Calculated properties

According to PBE+D3(BJ), a neutral vacant selenium site in PbZnSeTe [R3m] (28 atoms/cell) has a calculated largest E_g near the Fermi energy of 0.465 eV and a calculated energy separation between the highest filled and lowest empty states of 0.332 eV.

At the HSE06@PBE level, a neutral aluminum-on-yttrium antisite in YAlO3 [Imma] (40 atoms/cell) shows a calculated largest E_g near the Fermi energy of 6.232 eV and a calculated energy separation between the highest filled and lowest empty states of 6.232 eV.

At the TPSS level, a neutral tin-on-hafnium antisite (site 3 of 3) in Hf4SnGeSi2O16 [P-4m2] (24 atoms/cell) shows a calculated largest E_g near the Fermi energy of 2.772 eV and a calculated energy separation between the highest filled and lowest empty states of 2.772 eV.

At the PBE+rVV10L level, a neutral tellurium-on-arsenic antisite in Ge2As2Te5 [P-3m1] (36 atoms/cell) shows a calculated largest E_g near the Fermi energy of 0.276 eV and a calculated energy separation between the highest filled and lowest empty states of 0.000 eV.

According to PBEsol, a substitutional titanium impurity at the arsenic site in PbAs2O6 [P-31m] (sublattice concentration 1/6) has a calculated largest E_g near the Fermi energy of 1.827 eV and a calculated energy separation between the highest filled and lowest empty states of 0.000 eV.

According to PBEsol, CdSnO3 [R32] has a calculated largest E_g near the Fermi energy of 0.459 eV and a calculated energy separation between the highest filled and lowest empty states of 0.459 eV. Experimentally, CdSnO3 (perovskite) has a band gap of 3.0 eV.

According to WC, a substitutional tantalum impurity at the niobium site in K2NbBiO6 [Fm-3m] (sublattice concentration 1/4) has a calculated largest E_g near the Fermi energy of 0.897 eV and a calculated energy separation between the highest filled and lowest empty states of 0.082 eV.

According to r²SCAN+rVV10, Rb substituting for Cs in rock-salt CsCl [Fm-3m] (1 in 16) has a calculated largest E_g near the Fermi energy of 5.318 eV and a calculated energy separation between the highest filled and lowest empty states of 5.318 eV. Experimentally, undoped CsCl (Pm-3m) has a band gap of 8.3 eV.

At the LDA level, a substitutional germanium impurity at the arsenic site in Al2AsSb [P-4m2] (sublattice concentration 1/8) shows a calculated largest E_g near the Fermi energy of 0.606 eV and a calculated energy separation between the highest filled and lowest empty states of 0.000 eV.

According to PBEsol, Cd2ZnS2Se [I-4m2] has a calculated largest E_g near the Fermi energy of 0.943 eV and a calculated energy separation between the highest filled and lowest empty states of 0.943 eV.

According to HSE06+D3(BJ), Na3BiO4 [P2/c] (remark: doubtful) has a calculated largest E_g near the Fermi energy of 2.544 eV. Measurements on it find a band gap of 2.61 eV (monoclinic, powder).

According to PBEsol, YLuTa2O8 [P2] has a calculated largest E_g near the Fermi energy of 3.976 eV and a calculated energy separation between the highest filled and lowest empty states of 3.976 eV.

At the PBE+D3(BJ) level, As substituting for Se (3-fold site) in rhombohedral Bi2Se3 [R-3m] (16.7% As) shows a calculated largest E_g near the Fermi energy of 0.361 eV and a calculated energy separation between the highest filled and lowest empty states of 0.000 eV. In experiments on undoped Bi2Se3 (trigonal layered, R-3m), the band gap is 0.2 eV (optical measurement).

According to HSE06@PBE, CdSn5S6 [Pm] has a calculated largest E_g near the Fermi energy of 0.982 eV and a calculated energy separation between the highest filled and lowest empty states of 0.982 eV.

At the AM05 level, CsLi2Cl3 [Cmcm] shows a calculated largest E_g near the Fermi energy of 5.618 eV and a calculated energy separation between the highest filled and lowest empty states of 5.618 eV.

According to PBE, a substitutional boron impurity at the silicon site (next to 4 N) in Y2Si3N4O3 [P-42_1m] (sublattice concentration 1/12) has a calculated largest E_g near the Fermi energy of 2.409 eV and a calculated energy separation between the highest filled and lowest empty states of 0.155 eV.

At the PBEsol level, Cs4Au6S5 [P31m] shows a calculated largest E_g near the Fermi energy of 2.191 eV and a calculated energy separation between the highest filled and lowest empty states of 2.191 eV.

At the r2SCAN level, WSSe [P-3m1] shows a calculated largest E_g near the Fermi energy of 0.836 eV and a calculated energy separation between the highest filled and lowest empty states of 0.836 eV. Experimentally, WSSe (P3m1) has an optical gap of 1.89 eV (film, 1 layer, 4 K, reflectance contrast and photoluminescence).

According to HSE06, a neutral vacant oxygen site in layered LiNbO2 (32 atoms/cell) has a calculated largest E_g near the Fermi energy of 1.791 eV and a calculated energy separation between the highest filled and lowest empty states of 1.791 eV.

At the PBEsol level, a substitutional vanadium impurity at the silicon site (next to 4 C) in SiC [Amm2] (ε_biaxial = +3%, strain plane (001) in the ordered-cell basis, doping level 1/16) shows a calculated largest E_g near the Fermi energy of 0.206 eV and a calculated energy separation between the highest filled and lowest empty states of 0.206 eV. As measured, undoped SiC (4H, P63mc) has a band gap of 3.28 eV (300 K).

According to HSE06, zinc-blende CdO has a calculated largest E_g near the Fermi energy of 1.001 eV and a calculated energy separation between the highest filled and lowest empty states of 1.001 eV. In the lab, CdO (Fm-3m) shows an optical gap of 2.5 eV.

At the TPSS level, a substitutional bismuth impurity at the sulfur site (site 1 of 2) in Mg2SSe [P3m1] (sublattice concentration 1/8) (remark: doubtful: the moment doesn't fit the electron count, so bands are partly filled on this k-mesh) shows a calculated largest E_g near the Fermi energy of 1.417 eV and a calculated energy separation between the highest filled and lowest empty states of 0.000 eV.

At the HSE06 level, a neutral vacant sodium site (site 2 of 2) in Na2TaNbO6 [R3] (40 atoms/cell) shows a calculated largest E_g near the Fermi energy of 3.696 eV, a calculated energy separation between the highest filled and lowest empty states of 0.000 eV, a total spin magnetic moment of the cell of 1 Bohr magnetons and a maximum spin magnetic moment on a single atom of 0.069 Bohr magnetons.

According to HSEsol, Sc3InN4 [P2/c] has a calculated largest E_g near the Fermi energy of 2.143 eV and a calculated energy separation between the highest filled and lowest empty states of 2.143 eV.

According to HSEsol, a neutral oxygen self-interstitial in Hf2ZrTiO8 [I-42m] (24 atoms/cell) has a calculated largest E_g near the Fermi energy of 4.718 eV and a calculated energy separation between the highest filled and lowest empty states of 4.718 eV.

According to HSE06, 2H-MoS2 has a calculated largest E_g near the Fermi energy of 1.297 eV and a calculated energy separation between the highest filled and lowest empty states of 1.297 eV.

At the HSE06@PBE level, the neutral oxygen interstitial in Ga3Al2PAs4 [Cm] (30 atoms/cell) shows a calculated largest E_g near the Fermi energy of 1.820 eV and a calculated energy separation between the highest filled and lowest empty states of 1.820 eV.

According to rev-vdW-DF2, a substitutional oxygen impurity at the nitrogen site (site 7 of 7) in YSc3In3N7 [R3m] (14.3% O substitution) has a calculated largest E_g near the Fermi energy of 0.259 eV and a calculated energy separation between the highest filled and lowest empty states of 0.000 eV.

According to PBEsol, a substitutional gallium impurity at the silicon site (next to 4 Si) in GeSi3 [R3m] (biaxial ε_∥ = +1% in (0001) ({111} in cubic indices), 4.17% Ga) has a calculated largest E_g near the Fermi energy of 0.357 eV and a calculated energy separation between the highest filled and lowest empty states of 0.000 eV.

According to HSE03, Sn4S5Se3 [P1] has a calculated largest E_g near the Fermi energy of 1.157 eV and a calculated energy separation between the highest filled and lowest empty states of 1.157 eV. In experiments on SnS1.25Se0.75 (alloy, P-3m1), the optical gap is 1.71 eV (300 K, piezoreflectance).

At the r2SCAN level, a neutral vacant aluminum site (site 1 of 2) in Al4In7GaN12 [P3m1] (24 atoms/cell) (remark: doubtful) shows a calculated largest E_g near the Fermi energy of 0.497 eV.

At the PBE+D3(BJ) level, As substituting for S (next to 3 In) in InGa3Se2S2 [P3m1] (1 in 8) (remark: doubtful) shows a calculated largest E_g near the Fermi energy of 0.591 eV.